When rock-salt SrSe in Fm-3m (at 6 GPa) is calculated with DFT (PBEsol), the mean atomic volume is 27 A^3/atom. Experimentally, SrSe (Fm-3m) at ambient pressure has a volume of 30.23 Å³/atom (diffraction).
When rocksalt strontium sulfide is calculated with DFT (PBEsol), the mean atomic volume is 27 A^3/atom. In experiments on it, the volume is 27.26 Å³/atom (diffraction).
We ran DFT (PBEsol) on ordered Mg0.25Zn0.75Te in P-43m, no. 215 and found that its mean atomic volume is 29 A^3/atom.
When HfSiC2 in R3m (+0.5% biaxial strain in the (0001) plane) is calculated with MACE-MPA-0 (machine-learned potential), the mean atomic volume is 14 A^3/atom.